Calculated properties

hafnium tin carbide MAX phase
functional: DFT (r2SCAN)
unit cell dimension a: 3.329 Å
cell parameter along the c axis: 14.432 Å
experiment: a = 3.32, c = 14.39 Å (211 MAX phase)

B2 ScAg [Pm-3m]
functional: optB86b-vdW
volume per atom: 20 Å^3/atom
experiment: volume 19.86 Å³/atom (diffraction)

zinc-blende mercury telluride
functional: DFT-PBEsol
compression modulus: 42 GPa
experiment: bulk modulus 42.3 GPa (zincblende)

baddeleyite-type hafnium oxide
functional: rVV10
E_form: -3.7 eV/atom
experiment: formation enthalpy -1117.6 kJ/mol (monoclinic, 298 K, combustion calorimetry)

B2 NiAl [Pm-3m]
functional: r2SCANh
compression modulus: 181 GPa
experiment: bulk modulus 158 GPa

NaAsSe2 [Pbca]
functional: optB86b-vdW
volume per atom: 26 Å^3/atom
experiment: volume 26.13 Å³/atom (diffraction)

AlB2-type zirconium diboride
functional: r2SCAN-L
unit cell dimension a: 3.164 Å
cell parameter along the c axis: 3.556 Å
experiment: a = 3.167, c = 3.529 Å

CaFe2O4-type strontium indate
functional: DFT-PBEsol
unit cell dimension a: 9.810 Å
cell parameter along the c axis: 11.497 Å
experiment: a = 9.809, b = 3.265, c = 11.449 Å (diffraction, on the paper's own axes)

lithium thioindate [Pna21]
functional: AM05
unit cell dimension a: 6.930 Å
cell parameter along the b axis: 8.107 Å
cell parameter along the c axis: 6.521 Å
experiment: a = 6.887, b = 8.05, c = 6.474 Å (diffraction, on the paper's own axes)

orthorhombic perovskite lanthanum gallate
functional: hybrid DFT (HSE06)
elastic stiffness coefficient c33: 330 GPa
elastic stiffness coefficient c44: 104 GPa
elastic stiffness coefficient c66: 107 GPa

orthorhombic tantalum(V) nitride, at the r2SCAN geometry
functional: DD-RSH-CAM with spin-orbit coupling
calculated band gap Eg: 2.4 eV

rutile nickel fluoride [P42/mnm]
functional: optB88-vdW
Ni spin moment: 1.60 μ_B
experiment: ordered moment 2 μB (tetragonal, for Ni, 23 K)

β-germanium nitride
functional: rev-vdW-DF2
unit cell dimension a: 8.093 Å
cell parameter along the c axis: 3.100 Å
experiment: a = 8.028, c = 3.077 Å (β)

tetragonal CsAuCl3 perovskite, geometry: r2SCAN-rVV10
functional: HISS
calculated band gap Eg: 1.2 eV

Co2MnGe [Fm-3m]
functional: OFR2
total magnetic moment per atom: 1.2 μ_B/atom
experiment: saturation moment per atom 1.245 μB (5 K, SQUID magnetometry)

bismuth selenoiodide [Pnma], geometry: r2SCAN-rVV10
functional: HISS
calculated band gap Eg: 2.4 eV
experiment: optical gap 1.28 eV (optical absorption)